Computed values

Formula	Symmetry	System	experimental value	Functional	Remark	Result
CrMn<sub>2</sub>I<sub>6</sub>	No. 12	+0.5% biaxial strain in the (001) plane	-	BEEF-vdW	-	maximum spin magnetic moment on a single atom 4.423 μB; energy relative to the unstrained structure 0.250 meV/atom; mean biaxial stress (tension positive) 0.246 GPa
β-Mn<sub>2</sub>V<sub>2</sub>O<sub>7</sub>	-	-0.8% biaxial strain in the (001) plane	unstrained Mn2V2O7 (alpha, triclinic, P-1): ordered moment 5.19 μB (single crystal, for Mn, 4 K, single-crystal neutron diffraction refinement)	GAM	-	maximum spin magnetic moment on a single atom 4.508 μB
hexagonal Gd<sub>2</sub>O<sub>3</sub>	-	-	-	SOGGA11	-	maximum spin magnetic moment on a single atom 6.780 μB
NiO	I4/mmm	spins parallel	NiO (Fm-3m): ordered moment 1.93 μB (for Ni)	r2SCAN+rVV10	-	maximum spin magnetic moment on a single atom 1.693 μB
NiCrF<sub>5</sub>	No. 15	-	-	HSEsol	-	maximum spin magnetic moment on a single atom 2.875 μB
CuRhF<sub>6</sub>	No. 163	-	-	GAM	-	maximum spin magnetic moment on a single atom 0.740 μB
orthorhombic perovskite ScVO<sub>3</sub>	-	-0.5% uniaxial strain along [010]	-	DFT-r2SCAN	-	maximum spin magnetic moment on a single atom 1.590 μB; energy relative to the unstrained structure 0.161 meV/atom; longitudinal stress in uniaxial tension (+) or compression (−) -1.021 GPa
RaMoF6	R-3m	+2% biaxial strain in the (11-20) plane	-	mBEEF	-	maximum spin magnetic moment on a single atom 1.739 μB
Na<sub>2</sub>Co<sub>2</sub>O<sub>3</sub>F<sub>2</sub>	No. 5	-	-	PBE+U	-	maximum spin magnetic moment on a single atom 2.930 μB
CrGa	No. 227	-	-	DFT (LDA)	-	maximum spin magnetic moment on a single atom 1.919 μB
CuS2C2O6F6	P-1	-1.5% uniaxial strain along [010]	-	PBE0	-	maximum spin magnetic moment on a single atom 0.789 μB
C<sub>10</sub>H<sub>24</sub>Cu<sub>2</sub>N<sub>4</sub>O<sub>8</sub>	No. 2	at 8 GPa	-	DFT (LDA)	not the ground state	maximum spin magnetic moment on a single atom 0.000 μB
VTe	No. 63	+2.4% uniaxial strain along [100], other dimensions held	-	DFT (LDA)	-	maximum spin magnetic moment on a single atom 2.396 μB
BaLaFeSnO<sub>6</sub>	No. 7	spins ferromagnetic	-	DFT-r2SCAN	-	maximum spin magnetic moment on a single atom 4.044 μB
SrFeBi<sub>2</sub>O<sub>6</sub>	No. 146	spins parallel	-	sX-LDA	-	maximum spin magnetic moment on a single atom 4.537 μB
MoMnBr<sub>5</sub>	No. 15	-	-	DFT-HSE06	-	maximum spin magnetic moment on a single atom 4.503 μB